First-principles data

At the PBE level, SrAgSeF (100) (P4/nmm) (t_film = 4.2 Å) shows a surface energy of 0.47 J/m².

According to r2SCAN, YTeCl (112̄0) (P6₃mc) (t_film = 6.4 Å) has an electron affinity of 3.28 eV.

According to PBE, NaLaZr₂O₆ (I4̄2m) has a volume of 13.8 Å³ per atom.

At the PBE+D3 level, theta-alumina (001) (t_film = 21.7 Å) shows an ionization potential of 6.53 eV.

At the PBE level, N substituting for O (next to 1 Nb and 1 Ti) in Pb2TiNbO6 (P4/mmm) (1 in 18) (remark: doubtful: the average over energy may be far from the value at the Fermi level itself, and can even change the other way) shows a density of states within about 0.4 eV of the Fermi level of 0.192 states/eV per atom.

According to HSE06@PBE, the (010) surface of Ga3AlP2As2 (Cm) (6.0 Å film) has an ionization potential of 5.68 eV.

At the revPBE level, TaSi₂C₂Sn (Imm2) shows a density of states within about 0.4 eV of the Fermi level of 0.356 states/eV per atom.

As measured, Sb (R-3m) has a volume of 30.21 Å³/atom (299 K, diffraction). According to LDA, gray antimony (Sb) has a volume of 29.7 Å³ per atom.

Measurements on NbTe4 (P4/mcc) find a volume of 27.67 Å³/atom (diffraction). At the PET-MAD-S 1.6 (machine-learned potential) level, niobium tetratelluride (P4/mcc) shows a volume of 30.4 Å³ per atom.

At the PBEsol level, GaAlNAs (112̄0) (P3m1) (t_film = 5.3 Å) shows an ionization potential of 5.10 eV.

At the PET-OMat-S (machine-learned potential) level, TiTaC (R3m) shows a shear modulus (Hill average) of 48.80 GPa, a Young's modulus (Hill average) of 133.8 GPa, an elastic constant C11 of 314.6 GPa, an elastic constant C12 of 107.3 GPa, an elastic constant C13 of 108.5 GPa and an elastic constant C33 of 279.1 GPa.

At the PBE level, Si substituting for Al (site 1 of 2) in InGaAlP3 (P3m1) (1 in 6) (remark: doubtful) shows a net spin moment of the cell of 0.371 μB and a largest spin moment on one atom of 0.050 μB.

As measured, bulk Ga2S3 (Cc) has a band gap of 3.2 eV. At the HSE06@PBE level, gallium(III) sulfide (112̄0) (R3̄) (t_film = 6.2 Å) (remark: doubtful: the cells may differ in a second way, such as a distortion that only some of them made, so their differences needn't come from the stated change) shows a computed band gap of 3.29 eV.

At the PBEsol level, the (001) surface of FeSi-type OsSi (P213) (4.7 Å film) shows a work function of 5.05 eV.

As measured, bulk TiO2 (anatase, I41/amd) has a smallest direct gap of 3.5 eV. At the PBE level, the (100) surface of TiO2-II (Pbcn) (4.6 Å film) shows a computed smallest direct gap of 3.083 eV.

At the HSE06@PBE level, MgCdZnO3 (P3m1) shows a computed widest gap near the Fermi level of 2.520 eV and a computed gap between filled and empty levels of 2.520 eV.